| Crystal | Space group | observed | Functional | Remark | Result |
|---|---|---|---|---|---|
| Cu3Ca3AsP2 | No. 194 | - | r2SCAN+rVV10 | - | mean atomic volume 18.6 Å³ per atom |
| Au4RbTe2 | No. 164 | - | r2SCAN+rVV10 | - | E_form -0.20 eV per atom |
| BeMnY | No. 194 | - | r²SCAN | - | mean atomic volume 19.2 Å³ per atom |
| CuMn2KAs2 | No. 109 | - | r²SCAN | - | maximum local magnetic moment 4.04 μB; μ0M 0.00 T; energy advantage of parallel spin alignment over the best alternative arrangement -389 meV per magnetic atom |
| MnLaPO | No. 129 | - | HSE06 | - | mean atomic volume 18.6 Å³ per atom |
| Sr2LuNbO6 | Fm-3m | - | r²SCAN | - | net magnetization 0.00 μB per atom |
| BiGdSr2O6 | No. 14 | - | r²SCAN | the magnetic order is undecided | maximum local magnetic moment 6.83 μB; μ0M 0.00 T; energy advantage of parallel spin alignment over the best alternative arrangement 0.0 meV per magnetic atom |
| Ni6VTi | No. 194 | - | r²SCAN | - | mean atomic volume 11.2 Å³ per atom |
| AlPtTi | No. 189 | - | r²SCAN | - | mean atomic volume 16.0 Å³ per atom |
| YRh4Al4 | I4/mmm | - | the learned potential PET-MAD, at its own relaxed structure and not DFT's | - | volume V after geometry optimisation with a machine-learned force field 15.92 Å³ per atom; ML-potential energy of formation for structures optimised with the same potential -1.030 eV per atom; formation energy with respect to competing phases, with relaxations and energies from the same ML interatomic potential 68 meV atom⁻¹ |
| Na2CoF6 | P42/mnm | - | PBE+U | - | volumetric mass density 2.95 g/cm3 |
| manganese(II) fluoride | No. 41 | MnF2 (P42/mnm): volume = 13.10 Å³/atom (diffraction) | r2SCAN+U | - | mean atomic volume 11.9 Å³ per atom |